First-principles data

compound, symmetry, system, method, result, measured
Co4YSi, "Cmmm, orthorhombic", -, DFT (r2SCAN), magnetic moment 0.00 μB/atom, "Co4YSi (hexagonal CaCu5-type, P6/mmm): saturation moment per atom = 0.4483 μB (powder, 5 K, SQUID magnetisation)"
Bi8Rh5(110) slab, "P-1, triclinic", -, DFT (r2SCAN), surface energy 0.66 J/m2, -
AlAg2BSe4, "I-4, tetragonal", H in an interstitial position, "r²SCAN, against HSE06's band edges", "defect's donor level, below the conduction-band bottom 1.44 eV; defect's deepest level, from the nearer band edge 0.93 eV; defect's acceptor level, above the valence-band top 0.93 eV; formation energy of interstitial H⁺ at the valence-band top 0.74 eV", -
LaYPd6, P4/mmm, -, DFT (r2SCAN), formation energy -0.85 eV/atom, -
Al8Co16Mn7Y, "Fm-3m, cubic", -, DFT (r2SCAN), volume 12.0 Å³/atom, -
AlGa7O12, "P-1, triclinic", -, DFT (r2SCAN), volume 10.3 Å³/atom, -
InSbSe, "P3m1, trigonal", -, optB86b-vdW, formation energy -0.29 eV/atom, -
Be5Cd2Hg3Te10, "Pna21, orthorhombic", -, r²SCAN+rVV10, shear modulus 24 GPa; Young's modulus 63 GPa, -